Calculated properties

SrCrO4 (Pnma); r2SCANh; strong-absorption onset (α = 10 μm⁻¹): 3.759 eV; power reflection coefficient at 589 nm: 14.31 %; refractive index at 589 nm: 2.217; Im(ñ) at 589 nm: 0.000; refractive index at 193 nm: 2.051; Im(ñ) at 193 nm: 1.166 [experiment: SrCrO4 (P21/c): refractive index = 2.01]
orthorhombic La4PtSeS2 (Imma, #74), Imma order with 62% unlike pairs; HSE06; calculated energy gap: 0.00 eV
monoclinic C9H4BrN3S2 (P2_1/c, #14); r2SCAN+D3(BJ); orientationally averaged effective hole mass (harmonic average): 3.489 m0
tetragonal YNi2P2 (P4/nmm, #129), on the lattice of YIr2P2; LDA; density of electronic states g(E) within roughly 0.2 eV on either side of the Fermi level: 0.401 states/eV per atom
monoclinic V2InO6 (C2/m, #12); TM (remark: doubtful: it includes the strain energy of another functional's geometry); formation energy from the elements: -2.20 eV/atom
trigonal Cs2YScS4 (P-3m1, #164); PBEsol (remark: without LO-TO splitting); top zone-centre optical mode: 329 1/cm
hexagonal Hf6NiGa2 (P-62m, #189), -0.5% uniaxial strain along [0001]; r2SCAN; atomic volume: 19.0 Å³/atom
monoclinic C14H24Si2 (C2/m, #12); r2SCAN+D3(BJ) (remark: doubtful: two programs disagree under rVV10); electron effective mass m*: 2.67 m0
rhombohedral Fe2Cr3O8 (R3m, #160); optB88-vdW; magnetization M: 0.40 Bohr magnetons per atom
cubic Ta7Ir (Pm-3, #200); r2SCAN; density of electronic states g(E) within roughly 0.2 eV on either side of the Fermi level: 0.794 states/eV per atom; G_Hill: 98.17 GPa; E_VRH: 257.8 GPa; stiffness matrix element C11: 394.5 GPa; stiffness matrix element C12: 147.8 GPa; stiffness matrix element C44: 84.22 GPa
SrHOF (P63mc), +1.5% shear strain between [1-100] and [11-20]; WC; electron effective mass m*: 0.48 m0
cubic Cr6SnP (Pm-3, #200); r2SCAN+rVV10; atomic volume: 12.3 Å³/atom
cubic TiRuRhAl (F-43m, #216); PET-OMat-S (machine-learned potential); minimum optical phonon frequency ω_min at the Γ point (imaginary modes negative): 222.4 1/cm
cubic NbMo4Co (F-43m, #216); PBEsol (remark: not the ground state; doubtful); density: 9.339 g cm⁻³
rhombohedral NaLi5S6 (R32, #155); SevenNet-0 (machine-learned potential); G_Hill: 13.33 GPa; E_VRH: 35.07 GPa; stiffness matrix element C11: 50.61 GPa; stiffness matrix element C12: 33.30 GPa; stiffness matrix element C13: -6.08 GPa; stiffness matrix element C33: 150.2 GPa
BaHfAsPO8 (Cm), +2.4% biaxial strain in the (100) plane, other dimensions held; HSE06 (remark: doubtful); orientationally averaged effective hole mass (harmonic average): 3.767 m0
trigonal InGa4AlN6 (P3, #143); r2SCAN; atomic volume: 11.9 Å³/atom
tetragonal CoNi6Sb (P4/mmm, #123), -0.5% biaxial strain in the (110) plane; r2SCAN; atomic volume: 11.6 Å³/atom
orthorhombic PdCoNi6 (Pmm2, #25); MACE-MPA-0 (machine-learned potential); minimum optical phonon frequency ω_min at the Γ point (imaginary modes negative): 122.5 1/cm
orthorhombic Ti5Ga3 (Cmmm, #65); PBEsol; calculated energy gap: 0.00 eV
tetragonal YHf4Fe5 (P4/mmm, #123); PBEsol; power reflection coefficient at 589 nm: 52.83 %; refractive index at 589 nm: 3.979; Im(ñ) at 589 nm: 2.992; refractive index at 193 nm: 1.515; Im(ñ) at 193 nm: 3.050
monoclinic RbSeO2F (P2_1/m, #11), +1.6% biaxial strain in the (001) plane; PBEsol (remark: doubtful); electron effective mass m*: 1.16 m0
orthorhombic Ag2GaSbSe4 (Cmme, #67); r2SCAN; density of electronic states g(E) within roughly 0.4 eV on either side of the Fermi level: 0.241 states/eV per atom
trigonal HfZrTiSe6 (P312, #149), +1.5% biaxial strain in the (0001) plane, other dimensions held; r2SCAN+D3(BJ); calculated E_g^dir: 0.836 eV
tetragonal KNa2AgO2 (I4/mmm, #139); PBEsol; minimum optical phonon frequency ω_min at the Γ point (imaginary modes negative): 114.2 1/cm
rhombohedral HgS (R3m, #160); Stillinger-Weber (force field); atomic volume: 25.1 Å³/atom [experiment: HgS (F-43m): volume = 25.05 Å³/atom (diffraction)]
orthorhombic Sr2LiAuP2 (Pmm2, #25); PET-MAD-S 1.6 (machine-learned potential); B_0: 53 GPa
Ba3Sr2ZnO6 (C2); HSE06; density: 5.662 g cm⁻³; mean nearest-neighbour distance: 2.350 Å; lattice parameter a: 6.370 Å; b lattice parameter: 11.45 Å; c: 6.274 Å; β (conventional cell): 106.4 deg
rhombohedral YPt2NiGa4 (R-3m, #166); r2SCAN+rVV10; atomic volume: 16.2 Å³/atom
CsRb2RhO4 (I-4m2), -3% uniaxial strain along [001]; mBEEF; highest spin magnetic moment among all atomic sites: 0.924 μ_B
orthorhombic Ti3VCN (Amm2, #38); PBEsol; formation energy from the elements: -1.05 eV/atom
hexagonal NaLaNiCuAs2 (P-6m2, #187), +1.6% biaxial strain in the (0001) plane, other dimensions held; HSE06; calculated energy gap: 0.00 eV